Calculated properties

formula  space group  method  bulk modulus K [GPa]  expt.
C16H16N4O4  P-1  r2SCAN+rVV10  30  -
Sc4Rh5Ga  P4/mmm  DFT (r2SCAN)  160  -
MnIn(BO3)2  P-1  r2SCAN+U  166  -
NbMnPt6  P4/mmm  DFT (r2SCAN)  245  -
La4CoInSb  Cmcm  DFT (r2SCAN)  52  -
Pd6CuBi  P4/mmm  DFT (r2SCAN)  157  -
Sr2TaPt7P3  I-4m2  DFT (r2SCAN)  155  -
C4H14Cl2N2S2Te  P-1  r2SCAN+rVV10  12  -
La3Ag4Sn2  C2/m  DFT (r2SCAN)  60  -
Ag4SiP8  I4_1/a  DFT (r2SCAN)  81  -
HfTi2Se  Cmcm  DFT (r2SCAN)  139  -
BaMg2In  Cmcm  DFT (r2SCAN)  30  -
CsCl-type NdTl  -  DFT (r2SCAN)  58  -
Ca5Pd4Au  P4/mmm  DFT (r2SCAN)  60  -
TiV2Mn3  P4/mmm  DFT (r2SCAN)  58  -
MgNbPt2  P4/mmm  DFT (r2SCAN)  177  -
CaY2InN  P4/mmm  DFT (r2SCAN)  80  -
Ta6NbW  Cmmm  DFT (r2SCAN)  210  -
Ca8Cu3In4N5  Immm  DFT (r2SCAN)  65  -
Ge2WF8  P-1  r2SCAN+U+rVV10  21  -
Ti4CoSb2  I4/mcm  DFT (r2SCAN)  95  -
CaScGe2  Amm2  DFT (r2SCAN)  69  -
ScTaRu2  P4/mmm  DFT (r2SCAN)  203  -
α-PbO2-type manganese difluoride  -  r2SCAN+U  81  MnF2 (P42/mnm): bulk modulus 88.3 GPa (single crystal, Voigt-Reuss-Hill average of measured single-crystal constants)